Computed values

| crystal | symmetry | system | lab value | method | remark | result |
|---|---|---|---|---|---|---|
| Cd2Mg6S5Te3 | P3m1 | +1% biaxial strain in the (0001) plane, other dimensions held | - | DFT-r2SCAN | - | calculated smallest direct gap 1.001 eV |
| Pb2SrCaSe4 | P2/m | - | - | evGW@r2SCAN | - | calculated smallest direct gap 2.364 eV |
| monoclinic Sr2Nb2O7 (strontium pyroniobate) | C2/m | - | Sr2Nb2O7 (layered perovskite, Cmc21): band gap = 3.9 eV | evGW0@r2SCAN | - | calculated smallest direct gap 6.604 eV |
| Ga2TeS | P-3m1 | +1.6% uniaxial strain along [1-100] | - | r2SCAN+D3(BJ) | - | calculated smallest direct gap 0.198 eV |
| Zn2Sn2GeO8 | C2/m | - | - | mBJ | - | calculated smallest direct gap 3.570 eV |
| trigonal Sn3Ti2SSe9 | P3m1 | in the Sn3Zr2SSe9 lattice | - | DFT-HSE06 | - | calculated smallest direct gap 0.982 eV |
| SnPb4S3Se2 | I4/mmm | - | - | DFT-HSE06 | - | calculated smallest direct gap 0.492 eV |
| Rb2Si3Te5 | C2/m | - | - | HISS | - | calculated smallest direct gap 0.605 eV; hole mass (harmonic mean over directions) 0.426 m_e |
| CsHgNO3Cl2 | P63/mmc | - | band gap = 3.1 eV | DFT-HSE06 | - | calculated smallest direct gap 4.876 eV |
| monoclinic SbIn3S4Te2 | Cm | ε_[001] = -1.6%, uniaxial | - | DFT-HSE06 | - | calculated smallest direct gap 2.301 eV |
| monoclinic ordered Pb2CdTe0.5S0.5Se2 | C2 | under biaxial strain of +1.6% in the (100) plane, other dimensions fixed | - | DFT-PBEsol | - | calculated smallest direct gap 0.510 eV |
| red lead (Pb3O4) | - | (100) in-plane biaxial strain of +1% | - | DFT-HSE06 | - | calculated smallest direct gap 2.109 eV |
| monoclinic TlSeS | P2_1/c | - | - | DFT-HSE06 | - | calculated smallest direct gap 1.826 eV; hole mass (harmonic mean over directions) 0.465 m_e |
| Ca2ScAgS4 | P2/m | +1.2% uniaxial strain along [100] | - | GLLB-SC | - | calculated smallest direct gap 2.514 eV |
| monoclinic RbGaP | C2/m | - | - | DFT-HSE06 | - | calculated smallest direct gap 1.501 eV |
| triclinic C52H32N6 | P-1 | - | - | r2SCAN+D3(BJ) | doubtful: the cell isn't fully relaxed | calculated smallest direct gap 1.607 eV |
| orthorhombic GeAsSe | Pnna | - | - | AK13 | - | calculated smallest direct gap 2.262 eV |
| tetragonal CO2 (carbon dioxide) | P4_2/mnm | - | - | DFT (LDA) | - | calculated smallest direct gap 7.072 eV |
| Cu4Zn2SiGeS8 | C2 | - | - | rSCAN | - | calculated smallest direct gap 1.345 eV |
| monoclinic ordered Rb0.4Na0.6Br | C2/m | ε_[001] = +1%, uniaxial | - | DFT-HSE06 | - | calculated smallest direct gap 5.195 eV |
| Cu2ZnCdGa2S6 | P1 | +1.2% biaxial strain in the (001) plane | - | GW (G₀W₀@PBE) | - | calculated smallest direct gap 0.963 eV |
| hexagonal ordered Cs0.5K0.5BaSb | P-6m2 | - | - | MN12-SX | - | calculated smallest direct gap 0.964 eV |
| orthorhombic Mg4N2Se | Cmcm | - | - | DFT-PBEsol | - | calculated smallest direct gap 1.038 eV |
| rhombohedral InGaZnO4 (indium gallium zinc oxide) | R3m | (11-20) in-plane biaxial strain of +3% | unstrained InGaZnO4 (R-3m): band gap = 3.5 eV (single crystal) | DSH | - | calculated smallest direct gap 3.699 eV |
| monoclinic K3Ag2AuAs2 | C2/m | (001) in-plane biaxial strain of +1.2% | - | DFT-HSE06 | - | calculated smallest direct gap 1.617 eV |
| tetragonal ZrSeS | P-4m2 | - | - | GFN1-xTB (tight binding) | - | calculated smallest direct gap 0.491 eV |
| rhombohedral GeZr3SnO10 | R3m | in the HfZr3SnO10 lattice | - | DFT-r2SCAN | - | calculated smallest direct gap 2.828 eV |
| monoclinic AgMgPS2O2 | C2 | - | - | DD-RSH-CAM | - | calculated smallest direct gap 5.659 eV |
| trigonal ordered Ga2.5Al0.5BN4 | P3m1 | - | - | CAM-B3LYP | - | calculated smallest direct gap 7.193 eV |
| tetragonal K3In2Br5 | I4/mmm | - | - | GW (G₀W₀@r2SCAN) | - | calculated smallest direct gap 3.138 eV |
| calcium metagermanate wollastonite | - | (001) in-plane biaxial strain of +0.8% | - | DFT-HSE06 | - | calculated smallest direct gap 5.447 eV |
| tetragonal BaCu2O2 | I4_1/amd | - | - | HSEsol | - | calculated smallest direct gap 2.575 eV |